r2SCAN run on Sn₂Fe₈B₃ [Pmmn, no. 59] finished: average volume per atom = 11.6 Å³/atom
r²SCAN+U run on UCs₂Cl₄F₂ [P-1, no. 2] finished: average volume per atom = 30.4 Å³/atom
r²SCAN+U+rVV10 run on K₃MoCl₆ (potassium hexachloromolybdate(III)) [P2₁/c, no. 14] finished: average volume per atom = 27.0 Å³/atom
r2SCAN run on PbHgCa [P6₃/mmc, no. 194] finished: average volume per atom = 28.5 Å³/atom; vs experimental value: volume = 25.62 Å³/atom (diffraction)
r²SCAN+rVV10 run on chalcopyrite GaSb₀.₅As₀.₅ finished: average volume per atom = 25.3 Å³/atom
r²SCAN+rVV10 run on C₁₆H₁₆Cl₂N₄O₆ [P-1, no. 2] finished: average volume per atom = 10.3 Å³/atom; vs experimental value: volume = 10.87 Å³/atom (213 K, diffraction)
r2SCAN run on Lu3Ir2Ge3 [Cmcm] finished: average volume per atom = 19.0 Å³/atom; vs experimental value: volume = 19.00 Å³/atom (diffraction)
r2SCAN run on ordered Mg₀.₅Zn₀.₅Zr [Cm, no. 8] finished: average volume per atom = 20.2 Å³/atom
r²SCAN+U run on Ga₇Fe₉O₂₄ [P1, no. 1] finished: average volume per atom = 10.5 Å³/atom
r2SCAN run on Al₇Cu₅Hf [Imm2, no. 44] finished: average volume per atom = 14.1 Å³/atom
r2SCAN run on YPbNaF₆ [P4₂nm, no. 102] finished: average volume per atom = 17.2 Å³/atom
r2SCAN run on Hf₄NS₅ [C2/m, no. 12] finished: average volume per atom = 18.5 Å³/atom
r2SCAN run on InAgRhY [F-43m, no. 216] finished: average volume per atom = 19.5 Å³/atom
r2SCAN run on SnIn₃Ba [Cmcm, no. 63] finished: average volume per atom = 31.2 Å³/atom
r2SCAN run on NiUC₂ [P4/nmm, no. 129] finished: average volume per atom = 11.2 Å³/atom
r2SCAN run on InZn₂Y₂ [Cmmm, no. 65] finished: average volume per atom = 22.6 Å³/atom
r2SCAN run on ordered CoAs₀.₇₅P₀.₂₅ [Pm, no. 6] finished: average volume per atom = 12.7 Å³/atom
r2SCAN run on HoK₃Si₂O₇ [P6₃/mcm, no. 193] finished: average volume per atom = 15.3 Å³/atom; vs experimental value: volume = 15.40 Å³/atom (diffraction)
r2SCAN run on TiScGe [P-62m, no. 189] finished: average volume per atom = 18.6 Å³/atom
r2SCAN run on OsRuP₄ [P2/m, no. 10] finished: average volume per atom = 14.7 Å³/atom
r2SCAN run on Pt₂PdRh [R-3m, no. 166] finished: average volume per atom = 14.9 Å³/atom
r2SCAN run on Zn₂Cu₅ [C2/c, no. 15] finished: average volume per atom = 12.0 Å³/atom
r2SCAN run on RbHf2(PO4)3 [R-3c] finished: average volume per atom = 14.7 Å³/atom
r²SCAN+U+rVV10 run on MoBr3Cl [C2/m] finished: average volume per atom = 27.9 Å³/atom